DFT results

| Formula | Space group | System | measured | Method | Remark | Result |
|---|---|---|---|---|---|---|
| post-perovskite calcium iridate | - | - | - | PBE | - | longest distance from Ca to its first shell of neighbours 2.535 Å |
| VCo2NiSi2 | P2_1/m | +0.5% uniaxial strain along [001] | - | PET-OMat-S (machine-learned potential) | - | volume 11.6 Å³ per atom |
| LiFeHfO4 | I-4m2 | - | - | PBE | - | formation energy -2.40 eV per atom |
| PtCo2Al6 | P4/mmm | at 8 GPa | - | PBE | - | change in volume -5.618 % |
| CuZnS2 | P3m1 | - | - | PBE | - | lowest optical phonon at the zone centre (negative if imaginary) 61.86 cm⁻¹ |
| Li2BiNbO6 | P4/m | - | - | PBE | - | density of states within about 0.2 eV of the Fermi level 0.024 states/eV per atom |
| Ga2AlN3 | P3m1 | -1% biaxial strain in the (11-20) plane | Ga2AlN3 (alloy, P63mc): band gap = 4.09 eV (film, photoluminescence peak) | HSE06@PBE | - | calculated band gap 3.86 eV |
| ordered Cs0.5K0.5Cl | R-3m | +1% biaxial strain in the (0001) plane | - | MS2 | - | energy relative to the unstrained cell 0.219 meV/atom; mean in-plane stress, positive in tension 0.201 GPa |
| germanium dioxide (GeO2) | Pccn | - | GeO2 (P42/mnm): volume = 9.26 Å³/atom (diffraction) | r2SCAN | - | volume 16.1 Å³ per atom |
| ordered W0.875Mo0.125 | C2/m | +1.6% uniaxial strain along [010], other dimensions held | - | SevenNet-l3i5 (machine-learned potential) | - | energy relative to the unstrained cell 5.356 meV/atom; uniaxial stress, positive in tension 6.530 GPa |
| L10 CuAu | P4/mmm | - | - | PBEsol+D3(BJ) | doubtful | mean Fermi velocity 9.229 10⁵ m/s |
| ordered Ge1.5Si1.5N4 | R3 | - | - | PBE | - | lattice constant a 9.445 Å; lattice constant c 5.800 Å; density 4.604 g/cm³; mean distance to the nearest neighbour 1.775 Å; shortest distance from N to its first shell of neighbours 1.742 Å; longest distance from N to its first shell of neighbours 1.876 Å |
| Sn2NBr | - | free-standing 2D crystal | - | r2SCAN | - | calculated smallest direct gap 0.939 eV |
| germanium disulfide (GeS2) | Pa-3 | - | GeS2 (phase not stated): formation enthalpy = -125.4 kJ/mol, or -0.4332 eV/atom (298 K) | RPBE+D3 | - | formation energy -0.02 eV per atom |
| lonsdaleite (carbon) | P6_3/mmc | - | C (diamond, Fd-3m): smallest direct gap = 7.4 eV (single crystal, 300 K, type IIa, optical) | rSCAN | - | calculated smallest direct gap 5.198 eV |
| RbFeH4 | P4/mmm | - | - | r2SCAN | not the ground state | net magnetic moment 0.00 μB per atom |